DFT results

MACE-MPA-0 (machine-learned potential) predicts that Mg2In2IBr3Cl2 [#69] has a shear modulus (Hill average) of 13.97 GPa, a Young's modulus (Hill average) of 36.27 GPa, a highest zone-centre vibration of the computed cell of 310.7 cm⁻¹, a Poisson's ratio (Hill average) of 0.298, a longitudinal speed of sound in a polycrystal of 3.488 km/s and a transverse speed of sound in a polycrystal of 1.871 km/s.
PET-OMAD-S (machine-learned potential) gives Ba2CaAl2As4 [C2/m] a shear modulus (Hill average) of 25.09 GPa, a Young's modulus (Hill average) of 62.85 GPa, a Poisson's ratio (Hill average) of 0.252, a longitudinal speed of sound in a polycrystal of 4.010 km/s, a transverse speed of sound in a polycrystal of 2.308 km/s and an elastic Debye temperature of 257.0 K.
GGA-PBEsol gives Ba4SbICl4 [#8] a shear modulus (Hill average) of 8.93 GPa, a Young's modulus (Hill average) of 24.01 GPa, a highest zone-centre vibration of the computed cell of 187.6 cm⁻¹, a Poisson's ratio (Hill average) of 0.344, a longitudinal speed of sound in a polycrystal of 2.986 km/s and a transverse speed of sound in a polycrystal of 1.456 km/s.
PET-OMAD-S (machine-learned potential) gives B20 PdGa a shear modulus (Hill average) of 50.45 GPa, a Young's modulus (Hill average) of 135.4 GPa, an elastic constant C11 of 215.3 GPa, an elastic constant C12 of 106.1 GPa, an elastic constant C44 of 47.87 GPa and a Poisson's ratio (Hill average) of 0.342.
PET-OMat-S (machine-learned potential) predicts that Ti2InZn [#123] has a shear modulus (Hill average) of 50.42 GPa, a Young's modulus (Hill average) of 129.2 GPa, an elastic constant C11 of 150.5 GPa, an elastic constant C12 of 68.74 GPa, an elastic constant C13 of 77.84 GPa and an elastic constant C33 of 135.5 GPa.
SevenNet-l3i5 (machine-learned potential) predicts that ScTiAu2 [Pmma] has a shear modulus (Hill average) of 28.10 GPa, a Young's modulus (Hill average) of 77.92 GPa, a Poisson's ratio (Hill average) of 0.386, a longitudinal speed of sound in a polycrystal of 3.733 km/s, a transverse speed of sound in a polycrystal of 1.607 km/s and an elastic Debye temperature of 204.1 K.
GGA-PBEsol gives Sr4N2HBr [#166] a shear modulus (Hill average) of 30.69 GPa, a Young's modulus (Hill average) of 75.55 GPa, an elastic constant C11 of 100.6 GPa, an elastic constant C12 of 29.29 GPa and an elastic constant C13 of 23.48 GPa.
GGA-PBEsol gives YVO4 [#141] a shear modulus (Hill average) of 50.70 GPa, a Young's modulus (Hill average) of 135.5 GPa, an elastic constant C11 of 248.2 GPa, an elastic constant C12 of 50.72 GPa, an elastic constant C13 of 87.29 GPa and an elastic constant C33 of 316.2 GPa. In the lab, YVO4 (I41/amd) shows a Young's modulus of 133 GPa, a C11 of 244.5 GPa (zircon, 300 K, ultrasonic), a C12 of 48.9 GPa, a C13 of 81.2 GPa and a C33 of 313.7 GPa (zircon, 300 K, ultrasonic).